Simulation summary

BLYP run on rock-salt ThN (space group Fm-3m) finished: ΔHf = -1.52 eV atom⁻¹ [experimental value: formation enthalpy = -391.2 kJ/mol (298.15 K, National Bureau of Standards selected value)]
r2SCAN, corrected for spin-orbit coupling run on NaCl-type RbI finished: calculated smallest direct band-gap energy Eg,dir = 4.14 eV [experimental value: band gap = 6.3 eV (NaCl structure)]
HSE06+D3 run on cubic CdF2 (remark: of the electrons alone, at long wavelengths) finished: index of refraction = 1.59, optical birefringence = 0.000 [experimental value: refractive index = 1.56 (C1 (fluorite), at 589 nm)]
DD-RSH-CAM run on ZnTmCsTe3 (space group Cmcm, orthorhombic), on the r2SCAN+rVV10 structure (remark: 4f levels left out) finished: calculated bandgap = 2.46 eV
vdW-DF-cx run on Rh3Ti (space group Pm-3m, cubic) finished: a-axis length = 3.806 Å [experimental value: a = 3.822 Å (diffraction)]
PBEsol, Reuss's bound at 300 K, on the crystal relaxed again in that run on Fe4LaSb12 (space group Im-3, cubic) finished: B0 = 96 GPa [experimental value: bulk modulus = 89 GPa (skutterudite, 298 K, 99% dense)]
DFT-PBE run on AlCr2C MAX phase finished: B0 = 176 GPa [experimental value: bulk modulus = 138 GPa (polycrystal, ultrasonic speeds of sound)]
DFT-PBE run on PbTlI3 (space group Cmcm, orthorhombic) finished: calculated bandgap = 2.17 eV [experimental value: band gap = 2.25 eV (single crystal)]
DFT (LDA) run on Fe2YbO4 (space group R-3m, rhombohedral) finished: atomic volume = 11.4 Å³/atom [experimental value: volume = 12.33 Å³/atom (diffraction)]
r2SCAN+rVV10 run on calomel (HgCl) (remark: the highest of several in any direction) finished: zone-centre longitudinal optic mode frequency = 276 cm^-1
vdW-DF3-opt2 run on NdPt2 (space group Fd-3m) finished: ΔHf = -1.07 eV atom⁻¹ [experimental value: formation enthalpy = -293.8 kJ/mol (powder, direct synthesis calorimetry)]
r2SCAN+D4 run on cubic TiCaO3 finished: calculated smallest direct band-gap energy Eg,dir = 2.81 eV [experimental value: TiCaO3 (orthorhombic perovskite, Pnma): smallest direct gap = 3.5 eV (Gamma-Gamma, approximate)]
PBE0 run on CaZn2N2 (space group P-3m1) finished: atomic volume = 12.3 Å³/atom
DFT (r2SCAN) run on MnNa2Ge2Se6 (space group I4/mcm, tetragonal) finished: a-axis length = 7.871 Å, unit-cell parameter c = 19.107 Å [experimental value: a = 7.772, c = 19.077 Å (153 K, diffraction)]
PBE+D3 run on Cu2Sb (space group P4/nmm) finished: a-axis length = 3.944 Å, unit-cell parameter c = 6.067 Å [experimental value: a = 4.001, c = 6.103 Å (295 K, powder XRD)]
RPBE run on honeycomb IrNa2O3 finished: site-resolved spin magnetic moment of Ir = 0.46 μB [experimental value: ordered moment = 0.22 μB (for Ir, at a low temperature, by neutron diffraction, on a single crystal)]